orthorhombic Ir$_5$Cr (Cmmm) by r²SCAN+SOC -> calculated band gap E$_g$ 0.0 eV
LaRhIn (P-62m), (10-10) surface, 19.6 Å film by HSE -> calculated band gap E$_g$ 0.0 eV
SrYAgSe3 (P21/m) by HSE -> calculated band gap E$_g$ 1.7 eV
MgF2 (Pbcn) by WC -> calculated band gap E$_g$ 7.1 eV [experimental value: MgF2 (P42/mnm): band gap = 12.4 eV (reflectance)]
TlSe-type GaInTe$_2$ (I4/mcm) by GGA-PBEsol -> calculated band gap E$_g$ 0.0 eV
rhombohedral GaCuPdBa (R3m), (11$\bar{2}$0) surface, thickness t = 4.4 Å by r²SCAN -> calculated band gap E$_g$ 0.0 eV
Hf2Pt2InSb (I-42d), (110) surface, 6.7 Å film by HSEsol -> calculated band gap E$_g$ 0.0 eV
monoclinic CdAg$_2$SiSSe$_3$ (Cm), (010) surface, thickness t = 12.2 Å by r²SCAN -> calculated band gap E$_g$ 1.4 eV
tetragonal Pt$_2$ScSi$_2$ (P4/nmm), (100) surface, thickness t = 11.6 Å by r²SCAN+SOC -> calculated band gap E$_g$ 0.0 eV
trigonal Cd$_2$NaKSb$_2$ (P$\bar{3}$m1), (11$\bar{2}$0) surface, thickness t = 9.6 Å by HSE -> calculated band gap E$_g$ 1.1 eV
hexagonal Cu$_4$Ti$_3$Ge$_2$ (P$\bar{6}$2m), (10$\bar{1}$0) surface, thickness t = 5.3 Å by HISS -> calculated band gap E$_g$ 0.0 eV
hexagonal InV$_4$C$_2$As (P$\bar{6}$m2) by HSE -> calculated band gap E$_g$ 0.0 eV
tetragonal BiSr$_4$Te$_2$Br (I4/mmm) by HSE -> calculated band gap E$_g$ 1.6 eV
orthorhombic CrV (Imma), (110) surface, thickness t = 5.8 Å by OFR2 -> calculated band gap E$_g$ 0.0 eV
HfTeH2 (R3m), (11-20) surface, 10.6 Å film by HSE -> calculated band gap E$_g$ 1.6 eV
orthorhombic IrGe (Pnma), (100) surface, thickness t = 11.1 Å by HISS+SOC -> calculated band gap E$_g$ 0.0 eV [experimental value: bulk IrGe (B13, MnP type, Pnma): band gap = 0 eV (a metal, no gap)]
Al2B2PSbAs2 (P1) by vdW-DF2 -> calculated band gap E$_g$ 0.3 eV
monoclinic Au$_2$Pd$_6$Zr (C2/m), (100) surface, thickness t = 4.2 Å by HSE -> calculated band gap E$_g$ 0.0 eV
orthorhombic Al$_2$GaB$_2$N$_5$ (Imm2) by TM -> calculated band gap E$_g$ 2.7 eV
NbV2Mo (P4/mmm) by MS-B86bl -> calculated band gap E$_g$ 0.0 eV
CsHg2GaSe4, (001) film, about 9 Å thick (on the ordered crystal's own axes), with Cu for the outermost Hg by HISS -> calculated band gap E$_g$ 0.7 eV
LaHfSbO6 (P312), (11-20) surface, 5.4 Å film by HSEsol -> calculated band gap E$_g$ 4.2 eV
monoclinic Pb$_4$AtI$_7$ (Cm) by HSE -> calculated band gap E$_g$ 2.8 eV
hexagonal CaBaAs$_2$ (P$\bar{6}$m2), (11$\bar{2}$0) surface, thickness t = 11.8 Å by rev-vdW-DF2 -> calculated band gap E$_g$ 0.0 eV
Y3ScC2Se2 (P3m1) by HISS -> calculated band gap E$_g$ 0.7 eV
orthorhombic TiS$_3$ (titanium trisulfide) (Cmcm), two-dimensional structure, 2 ML by r²SCAN+D3(BJ) -> calculated band gap E$_g$ 0.5 eV [experimental value: bulk TiS3 (P21/m): band gap = 1.3 eV]
tetragonal Pt$_7$MnSi$_2$ (I4/mmm), (100) surface, thickness t = 5.9 Å by r²SCAN (remark: not the ground state) -> calculated band gap E$_g$ 0.0 eV
trigonal Ir$_2$Sr$_4$O$_9$ (P$\bar{3}$m1) by HSE -> calculated band gap E$_g$ 0.0 eV
Hf2Ni4ZnIn, (10-10) film, about 7 Å thick, with Co for the outermost Ni by HSE -> calculated band gap E$_g$ 0.0 eV
ZrSSe (Cmc21) by HSE06+D3(BJ) -> calculated band gap E$_g$ 1.4 eV [experimental value: ZrSSe (P-3m1): band gap = 1.46 eV (single crystal, n-type, approximate)]
triclinic Lu$_3$Se$_2$S$_2$ (P$\bar{1}$) by r²SCAN -> calculated band gap E$_g$ 0.0 eV
tetragonal CdLi$_2$SiSe$_4$ (I$\bar{4}$2m) by r²SCAN -> calculated band gap E$_g$ 2.3 eV